Within rev-vdW-DF2, orthorhombic SeSn (space group Pnma) is found to have an effective mass of electrons of 0.15 m_0.
Within DFT (PBEsol), a sheet of Ti4SeS7 (-0.75% uniaxial strain along a shortest lattice vector) (remark: doubtful: the cells may differ in a second way, such as a distortion that only some of them made, so their differences needn't come from the stated change) is found to have an E(ε) − E(0) of 0.584 meV per atom and a uniaxial stress (tension positive) of -0.652 N/m.
Within DFT-LDA, orthorhombic Al2GaInSb4 (space group Pmm2) is found to have a hole effective mass mh* harmonically averaged over directions of 0.102 m_0, a G_VRH of 29.98 GPa and a Hill Young's modulus EH of 75.85 GPa.
Within rev-vdW-DF2, orthorhombic AsBrSn2 (space group Pmn21) (-1% (010) biaxial strain) (remark: doubtful: the gap is so narrow that the bands may be crossed or inverted) is found to have a theoretical band-gap energy of 0.10 eV.
trigonal CNbTa (space group P3m1) (+3% (11-20) biaxial strain) was studied in PW91 (remark: doubtful), where its Fermi velocity averaged over the Fermi surface equals 2.689 10⁵ m/s.
monoclinic CoNiO2 (space group P2/m) (+2.4% (001) biaxial strain) was studied in DFT (PBEsol) (remark: doubtful), where its DOS within ~0.4 eV of EF equals 0.935 states/eV per atom.
Within SevenNet-0 (machine-learned potential), B2NAs (space group P3m1) (remark: doubtful: it relaxed to a cell whose proportions differ from the given one's by over 8%) is found to have a mean atomic volume of 9.3 Å^3/atom.
NaCl-type HgS was studied in PET-OMat-S (machine-learned potential) (remark: doubtful: it includes the strain energy of another functional's geometry), where its relative energy vs. the P3221 polymorph equals 164.5 meV per atom.
Within LDA (VWN), monoclinic CoFe2Ni4Pd (space group C2/m) (uniaxial strain ε = +1.5% along [010]) is found to have a theoretical band-gap energy of 0.00 eV.
Within DFT (PBE), monoclinic Ga3GdO6 (space group Cm) (+3.6% (001) biaxial strain) is found to have a maximum local spin moment of 6.765 μB, an E(ε) − E(0) of 22.69 meV per atom and a mean biaxial stress (tension positive) of 7.817 GPa.
hexagonal BeN2Si (space group P-6m2) was studied in PW91, where its mean atomic volume equals 9.8 Å^3/atom. Experimentally, BeN2Si (Pna21) has a volume of 8.36 Å³/atom (diffraction).
Within DFT (PBEsol), tetragonal B2FeNi (space group I-4m2) (-3% (110) biaxial strain) is found to have a mean atomic volume of 7.5 Å^3/atom.
Within DFT (PBEsol), MgZnO2 (space group R-3m) (-1% uniaxial strain along [11-20]) is found to have a static k value of 16.2.
tetragonal Al3Cu3F6N2 (space group P-4m2) (under 8 GPa) was studied in DFT (PBE) (remark: doubtful: the gap is so narrow that the bands may be crossed or inverted), where its theoretical lowest direct bandgap equals 0.114 eV.
GaInN2 (space group Cm) was studied in DFT (PBEsol), where its mean distance between the gallium site and the 6 closest atoms equals 2.184 Å.
Within DFT-LDA, orthorhombic GeSSe (space group I212121) (remark: doubtful: it relaxed to a cell whose proportions differ from the given one's by over 8%) is found to have a ΔHf of -0.31 eV per atom.
Within DFT-LDA, hexagonal ordered CoP0.5As0.5 (space group P-6m2) is found to have a mean atomic volume of 12.2 Å^3/atom.
cubic CdCl3Cs was studied in r²SCAN+D3(BJ), where its mean atomic volume equals 28.6 Å^3/atom. When it is measured, the volume is 28.12 Å³/atom (diffraction).
orthorhombic Ge3Si11 (space group Imm2) (+3% strain along [100], no Poisson relaxation) was studied in DFT (PBE), where its theoretical band-gap energy equals 0.28 eV.
thortveitite (O7Sc2Si2) (+2% (001) biaxial strain) was studied in DFT (PBEsol), where its hole effective mass mh* harmonically averaged over directions equals 1.984 m_0.
Within GW (G0W0@PBEsol), Ga2PAs (space group Cm) is found to have a theoretical band-gap energy of 1.59 eV. When Ga2PAs (alloy, F-43m) is measured, the band gap is 2.0 eV (300 K).
Within r2SCAN meta-GGA, MgZn4O5 (space group Cm) is found to have a theoretical band-gap energy of 1.59 eV. As measured, Mg0.2Zn0.8O (wurtzite, P63mc) has a band gap of 3.58 eV (film, 300 K, UV-Vis transmittance and reflectance).
orthorhombic AgLuSe2 (space group P212121) was studied in r2SCAN meta-GGA, where its cell parameter a equals 4.149 Å, its b equals 6.807 Å, its lattice parameter c equals 13.58 Å, its crystal density equals 7.637 g/cc, its mean NN distance equals 2.734 Å and its shortest bond length from Se to its first coordination sphere equals 2.706 Å. Measurements on it find a density of 7.64 g/cm³ (orthorhombic, AgErSe2 type, X-ray density).
Within r2SCAN meta-GGA, cubic AsSiV6 (space group Pm-3) (uniaxial strain ε = -1.5% along [001]) is found to have a crystal density of 6.588 g/cc, a mean NN distance of 2.375 Å, a shortest bond length from Si to its first coordination sphere of 2.591 Å, a d_max from Si to its first coordination shell of 2.623 Å and a mean strain normal to the load axis of 0.410 %.